{"formula": "ordered W₀.₅Mo₀.₅O₃", "sg": "P4mm", "case": "under biaxial strain of -2% in the (001) plane", "xc": "PBEsol", "a-axis length [Å]": 5.178, "crystallographic density D_x [g/cm³]": 5.693, "⟨d_NN⟩ [Å]": 1.788, "longest Mo bond length in the first coordination shell [Å]": 1.863}
{"formula": "CrTe2", "case": "sheet", "xc": "PBEsol", "a-axis length [Å]": 3.678, "unit-cell parameter b [Å]": 5.907, "⟨d_NN⟩ [Å]": 2.658, "height difference Δz between the highest and lowest atoms [Å]": 3.430}
{"formula": "TlMo₃Te₃", "sg": "P6₃/m", "xc": "PBEsol", "a-axis length [Å]": 9.423, "unit-cell parameter c [Å]": 4.562, "crystallographic density D_x [g/cm³]": 8.285, "⟨d_NN⟩ [Å]": 2.835, "d_min(Te–first shell) [Å]": 2.803, "longest Te bond length in the first coordination shell [Å]": 2.854, "lab value": "a = 9.441 Å"}
{"formula": "layered perovskite Ti₃La₂Li₂O₁₀", "case": "under biaxial strain of +0.75% in the (110) plane", "xc": "PBEsol", "a-axis length [Å]": 3.842, "unit-cell parameter c [Å]": 26.44, "crystallographic density D_x [g/cm³]": 5.066, "⟨d_NN⟩ [Å]": 1.980, "d_min(La–first shell) [Å]": 2.515, "longest La bond length in the first coordination shell [Å]": 2.874, "lab value": "unstrained Ti3La2Li2O10 (I4/mmm): a = 3.83, c = 26.56 Å (powder X-ray diffraction)"}
{"formula": "half-Heusler NiScSb", "xc": "PBEsol", "a-axis length [Å]": 6.036, "crystallographic density D_x [g/cm³]": 6.809, "⟨d_NN⟩ [Å]": 2.614, "lab value": "a = 6.07 Å (X-ray diffraction)"}
{"formula": "Bi₂Sn₆AuPd", "sg": "P2", "case": "under biaxial strain of -1.2% in the (100) plane", "xc": "PBEsol", "a-axis length [Å]": 6.595, "unit-cell parameter b [Å]": 6.479, "unit-cell parameter c [Å]": 6.605, "crystallographic density D_x [g/cm³]": 9.534, "⟨d_NN⟩ [Å]": 2.818, "d_min(Pd–first shell) [Å]": 2.744}
{"formula": "Mo3InSe3", "sg": "P63/m", "case": "-3% biaxial strain in the (0001) plane", "xc": "PBEsol", "a-axis length [Å]": 8.482, "unit-cell parameter c [Å]": 4.513, "crystallographic density D_x [g/cm³]": 7.553, "⟨d_NN⟩ [Å]": 2.666, "d_min(Mo–first shell) [Å]": 2.576, "longest Mo bond length in the first coordination shell [Å]": 2.725, "lab value": "unstrained Mo3InSe3 (P63/m): a = 8.881 Å"}
{"formula": "SnCo₄P", "sg": "P6̄m2", "case": "external pressure of 8 GPa", "xc": "PBE", "a-axis length [Å]": 4.010, "unit-cell parameter c [Å]": 5.031, "crystallographic density D_x [g/cm³]": 9.134, "⟨d_NN⟩ [Å]": 2.340, "d_min(Sn–first shell) [Å]": 2.315, "longest Sn bond length in the first coordination shell [Å]": 2.666}
{"formula": "HfZrSiO₆", "sg": "P2", "case": "+3% [010] uniaxial strain", "xc": "PBEsol", "a-axis length [Å]": 5.633, "unit-cell parameter b [Å]": 6.577, "unit-cell parameter c [Å]": 5.662, "crystallographic density D_x [g/cm³]": 3.503, "⟨d_NN⟩ [Å]": 1.769, "d_min(Si–first shell) [Å]": 1.632}
{"formula": "WNbTa₂O₈", "sg": "Imm2", "xc": "PBEsol", "a-axis length [Å]": 6.953, "unit-cell parameter b [Å]": 6.955, "unit-cell parameter c [Å]": 5.715, "crystallographic density D_x [g/cm³]": 9.213, "⟨d_NN⟩ [Å]": 1.993, "d_min(O–first shell) [Å]": 1.965}
{"formula": "SnCoTb", "sg": "Pnma", "xc": "PBE", "a-axis length [Å]": 7.359, "unit-cell parameter b [Å]": 4.607, "unit-cell parameter c [Å]": 7.257}
{"formula": "Sn₅C₃Ge₂", "sg": "I4̄m2", "case": "external pressure of 3 GPa", "xc": "PBE", "a-axis length [Å]": 3.852, "unit-cell parameter c [Å]": 27.54, "crystallographic density D_x [g/cm³]": 6.298, "⟨d_NN⟩ [Å]": 2.342, "average distance from the Sn site to its first coordination shell [Å]": 2.327}